Q: What does SevenNet-l3i5 (machine-learned potential) give for Zr2Si2SO7 (Cm)?
A: The min. optical phonon freq. at Γ (imag. as negative) is 85.44 1/cm.

Q: What does GGA-PBE give for LaLuY2O6 (P3m1) (-0.75% biaxial strain in the (0001) plane)?
A: The V/N is 14 A^3/atom.

Task: estimate the GGA-PBEsol result for palladium (Pd) (at 2.5 GPa).
Answer: lattice parameter a 3.857 Å, crystallographic density Dx 12.31 g/cm3, mean nearest-neighbour distance 2.728 Å, shortest Pd nearest-neighbour distance 2.728 Å, maximum distance from Pd to its first-shell neighbors 2.728 Å and volume change -1.172 %
Experiment gives Pd (Fm-3m) at ambient pressure a density of 12.02 g/cm³ (wrought metal). Experiment gives Pd (fcc, Fm-3m) at ambient pressure a = 3.89 Å (298 K).

Q: What does GGA-PBEsol give for ordered CdS0.5Se0.5 (R-3m)?
A: The relative total energy (P4/mmm phase taken as zero) is -7.54 meV/atom.

Q: What does MS2 give for alpha-trilithium hexahydroaluminate (+2% strain applied along the [0001] axis)?
A: The electron band mass is 0.66 m_0.

Task: estimate the GGA-PBE result for Fe4Hf4Ge7 (I4/mmm).
Answer: largest on-site spin moment 1.340 μB

Task: estimate the r2SCAN meta-GGA result for ScInBi2O6 (R3) (shear strain of +2.25% between the [0001] and [11-20] directions).
Answer: calculated electronic band gap 3.4 eV

Q: What does GGA-PBEsol give for wurtzite BP (P63mc)?
A: The electron band mass is 0.34 m_0.
As measured, BP (zincblende, F-43m) has an electron mass of 0.67 m_e (300 K).

Task: estimate the GGA-PBE result for Hf3W3Ga2 (R32) (+0.5% biaxial strain in the (0001) plane).
Answer: density of electronic states g(E) within roughly 0.2 eV on either side of the Fermi level 1.029 states/eV per atom, E_strain 0.515 meV/atom and mean biaxial stress (tension positive) 1.101 GPa

Task: estimate the r²SCAN+rVV10 result for Sr2TiRuO6 (I4/m).
Answer: net magnetization 0.2 μB/atom

Task: estimate the GGA-PBE result for TaNi3Cu3Ga (Pmmm).
Answer: V/N 13 A^3/atom

Q: What does GGA-PBE give for a two-dimensional structure of VSeTe (keeping the MoSeTe lattice) (remark: doubtful)?
A: The conduction band minimum below the vacuum level is 5.2 eV.

Task: estimate the GGA-PBEsol result for 18R-zinc monosulfide.
Answer: V/N 19 A^3/atom
Experimentally, ZnS (8-layer polytype, P63mc) has a volume of 19.71 Å³/atom (diffraction).

Q: What does GGA-PBEsol give for Mn3CuZn4 (Cmmm) (shear strain of +1.2% between the [010] and [001] directions)?
A: The net magnetization is 1.0 μB/atom.

Task: estimate the PBEsol+D3(BJ) result for a sheet of Bi2Se2Te (+1.5% biaxial strain in its plane).
Answer: calculated minimum direct energy gap 1.337 eV

Task: estimate the revPBE result for HfTaNbZrO8 (Cmm2) (+1% uniaxial strain along [100]) (remark: doubtful).
Answer: density of electronic states g(E) within roughly 0.4 eV on either side of the Fermi level 0.496 states/eV per atom

Q: What does GGA-PBE give for CsTiF3 (Pm-3m)?
A: The density of electronic states g(E) within roughly 0.2 eV on either side of the Fermi level is 0.701 states/eV per atom, the near-EF spin polarization is 100 % and the largest on-site spin moment is 1.513 μB.

Task: estimate the PET-OMat-S+D3(BJ) (machine-learned potential) result for GeSSe (P3m1).
Answer: GH 16.97 GPa, Hill-averaged Young's modulus 44.09 GPa, C11 113.0 GPa, C12 44.48 GPa, C13 17.61 GPa and C33 28.90 GPa

Task: estimate the GGA-PBE result for α-alane (aluminum trihydride) (-1.6% isotropic strain within the (0001) plane) (remark: without LO-TO splitting).
Answer: highest Γ-point phonon frequency 1976 1/cm

Task: estimate the revTPSS result for MnGa2PbO6 (P-6m2).
Answer: net magnetization 0.4 μB/atom

Task: estimate the PET-OMat-S (machine-learned potential) result for TiW3N2 (Imm2).
Answer: V/N 12 A^3/atom

Q: What does PET-MAD-S 1.6 (machine-learned potential) give for La2Ag4LiMg (P4/mmm)?
A: The min. optical phonon freq. at Γ (imag. as negative) is -47.01 1/cm.

Task: estimate the PET-OMAD-S (machine-learned potential) result for LiMgH2 (P4/mmm) (at 10 GPa).
Answer: V/N 9 A^3/atom

Task: estimate the GGA-PBE result for MgBiSbSe4 (C2/m) (uniaxial strain ∥ [100]: +2%, transverse dimensions constant) (remark: doubtful: the differences between the cells may be largely numerical noise or rounding).
Answer: electron band mass 0.28 m_0

Q: What does MACE-MPA-0 (machine-learned potential) give for SrIn2SbP (P63mc)?
A: The ΔHf is -0.5 eV atom⁻¹.

Q: What does DFT-LDA give for AuCuSn2 (P-3m1) (-3% strain applied along the [0001] axis)?
A: The V/N is 20 A^3/atom.

Q: What does rev-vdW-DF2 give for ScAl (Fd-3m)?
A: The mean carrier speed at the Fermi energy is 2.870 10⁵ m/s.

Q: What does PET-MAD-S 1.6 (machine-learned potential) give for epsilon-cobalt monosilicide (+0.5% isotropic strain within the (111) plane)?
A: The min. optical phonon freq. at Γ (imag. as negative) is 183.7 1/cm.

Task: estimate the HSE06 hybrid DFT result for barium ferroniobate (Ba2FeNbO6) (P4/mmm) (P4/mmm ordered phase, 67% dissimilar pairs).
Answer: net magnetization 0.5 μB/atom

Task: estimate the GFN1-xTB (tight binding) result for ordered Sn0.5Ge0.2Si0.3 (R3m).
Answer: compression modulus 60 GPa

Q: What does GGA-PBE give for TaMo3 (P4/mmm) (remark: doubtful: it includes the strain energy of another functional's geometry)?
A: The ΔHf is -0.1 eV atom⁻¹.

Task: estimate the GGA-PBEsol result for PtPd3Ge2Si2 (Pm) (shear strain of +6.75% between the [010] and [001] directions).
Answer: density of electronic states g(E) within roughly 0.2 eV on either side of the Fermi level 0.266 states/eV per atom, E_strain 16.75 meV/atom and τ 5.103 GPa